Crystal & Space group & Method & Remark & Result & measured \\
\hline
Y3PbB (yttrium lead boride) & No. 221 & DFT (r2SCAN) & - & K_0 66 GPa & - \\
EuLaO2Se & No. 63 & DFT (r2SCAN) & - & Fermi-level spin polarization magnitude 0.0 % & - \\
NdHg3 & Pm-3m & DFT-PBE & - & formation enthalpy -0.4 eV/atom & - \\
WRb3O3F3 & No. 146 & r2SCAN+rVV10 & - & modulus of elasticity in shear 12 GPa; Young's modulus 33 GPa & - \\
PrOs2Si2 (praseodymium osmium silicide) & No. 139 & DFT (r2SCAN) & 4f moments left out & net magnetic moment μ 0.0 Bohr magnetons per atom & - \\
Ra2BaWO6 & I4/m & DFT (r2SCAN) & - & net magnetic moment μ 0.0 Bohr magnetons per atom & - \\
AgNbMoO6 & Pnma & r2SCAN+rVV10 & - & modulus of elasticity in shear 23.6 GPa; Young's modulus 61.8 GPa & - \\
Bi2TlO4I & No. 123 & r2SCAN+rVV10 & - & volume 18 Å³ per atom & - \\
intermetallic LiGaSn & No. 186 & DFT-PBE & - & formation enthalpy -0.3 eV/atom & - \\
RbYTe2 (rubidium yttrium telluride) & No. 194 & DFT-PBE & - & calculated direct band gap 2.13 eV & - \\
manganese monoselenide (MnSe) & No. 164 & hybrid DFT (HSE06) & - & calculated direct band gap 2.74 eV & MnSe (F-43m): band gap = 3.4 eV (film) \\
TiMo2C3 (titanium molybdenum carbide) & No. 194 & hybrid DFT (HSE06) & - & calculated E_gap 0.0 eV & - \\